First-principles data

Task: estimate the PBE+D3(BJ) result for NbMoS4 (P-6m2) ((0001) plane strained biaxially by +1%).
Answer: mean atomic volume 18 Å³/atom

Q: What does DFT-PBE give for orthorhombic NiGe (Pnma)?
A: The mean atomic volume is 14 Å³/atom.
When NiGe (Pnma) is measured, the volume is 13.40 Å³/atom (diffraction).

Task: estimate the DFT-PBEsol result for ordered GaP0.2As0.8 (I-4m2).
Answer: mean atomic volume 22 Å³/atom

Q: What does rev-vdW-DF2 give for GeSc2Sb2Te7 (P3m1)?
A: The mean atomic volume is 30 Å³/atom.

Task: estimate the DFT-PBEsol result for Ni3Ag3Sn2 (Pm) (uniaxially strained by +0.8% along [100]).
Answer: mean atomic volume 15 Å³/atom

Q: What does optB88-vdW give for Ba2TaTiO6 (P4/mmm)?
A: The mean atomic volume is 14 Å³/atom.

Task: estimate the DFT-PBE result for LiAsF6 (R-3) ((10-10) plane strained biaxially by +3%).
Answer: mean atomic volume 13 Å³/atom

Q: What does MACE-MPA-0 (machine-learned potential) give for SnCdSSe (R3m)?
A: The mean atomic volume is 24 Å³/atom.

Task: estimate the DFT-PBE result for ordered W0.5Mo0.5 (Cmme) ((001) plane strained biaxially by +0.75%).
Answer: mean atomic volume 16 Å³/atom

Task: estimate the PBE+U result for GdCo2Pb9 (P6/mmm).
Answer: mean atomic volume 29 Å³/atom

Task: estimate the revPBE+D3(BJ) result for ordered Ga0.4Al0.6As (I-4m2) ((001) plane strained biaxially by +0.8%).
Answer: mean atomic volume 23 Å³/atom

Task: estimate the DFT-PBEsol result for MoCrO6 (Amm2) ((001) plane strained biaxially by +2.4%).
Answer: mean atomic volume 14 Å³/atom

Task: estimate the SevenNet-0 (machine-learned potential) result for L12 Pt3Ni (Pm-3m).
Answer: mean atomic volume 15 Å³/atom

Q: What does SevenNet-0 (machine-learned potential) give for Ge2Si9C (P3m1)?
A: The mean atomic volume is 19 Å³/atom.

Q: What does MACE-MPA-0 (machine-learned potential) give for RbO4I (I41/a)?
A: The mean atomic volume is 21 Å³/atom.
When it is measured, the volume is 19.04 Å³/atom (diffraction).

Q: What does PW91 give for ordered PdGe0.5Si0.5 (Pmn21)?
A: The mean atomic volume is 16 Å³/atom.